First-principles data

- L12 zirconium trialuminide: DFT-PBE compression modulus 104 GPa
- B1 sodium hydride: DFT-PBE compression modulus 23 GPa; vs measured: bulk modulus = 19.4 GPa (powder, high-pressure X-ray diffraction)
- alpha-cristobalite silica: DFT-PBEsol compression modulus 14 GPa; vs measured: bulk modulus = 11.5 GPa (α-cristobalite (cristobalite I))
- B2 CuPd in Pm-3m: DFT-r2SCAN compression modulus 173 GPa
- Al₄Sb₃As in P4̄3m: PET-OMAD-S (machine-learned potential) compression modulus 54 GPa
- B₄PN₃ in Cm: GFN1-xTB (tight binding) compression modulus 287 GPa
- Li₈S₃O in Pm3̄m: DFT-PBEsol compression modulus 48 GPa
- MgZn₃Se₄ in P4̄3m: PET-OMAD-S (machine-learned potential) compression modulus 57 GPa
- W₃Re in P4₂/mmc: DFT-PBEsol compression modulus 331 GPa
- InBP₂ in P4̄m2: DFT-PBEsol compression modulus 101 GPa
- GaBAs2 in R3m, +0.8% biaxial strain in the (0001) plane: DFT-PBEsol compression modulus 88 GPa
- WMoSi₄ in Cmmm: DFT-PBEsol compression modulus 226 GPa
- rock-salt barium oxide: DFT-PBEsol compression modulus 78 GPa; vs measured: bulk modulus = 72 GPa (powder)
- HfZrTiN3 in I4mm: PET-OMAD-S (machine-learned potential) compression modulus 249 GPa
- HfNiGe in F4̄3m: PET-OMat-S (machine-learned potential) compression modulus 142 GPa
- GaB₂N₂P in P3m1: DFT-PBEsol compression modulus 200 GPa
- PbAs₂O₆ in P3̄1m: PET-OMAD-S (machine-learned potential) compression modulus 117 GPa
- beta-tin silicon: DFT-PBEsol compression modulus 116 GPa; vs measured: Si (Fd-3m): bulk modulus = 99 GPa (experimental reference value)
- BN in F-43m, +1% biaxial strain in the (001) plane: DFT-PBEsol compression modulus 365 GPa; vs measured: unstrained BN (zincblende, F-43m): bulk modulus = 382 GPa (angle-dispersive XRD)
- Ca₂AsCl in R3̄m: DFT-PBEsol compression modulus 36 GPa
- B1 zinc oxide: DFT-PBEsol compression modulus 188 GPa; vs measured: bulk modulus = 202.5 GPa (powder, 300 K, high-pressure X-ray diffraction)
- TaW₇ in Im3̄m: DFT-r2SCAN compression modulus 305 GPa
- L12 Pt3Sn in Pm-3m, at 9 GPa: DFT-PBEsol compression modulus 278 GPa
- Mg₆BiSb₃ in Cm: DFT-PBEsol compression modulus 44 GPa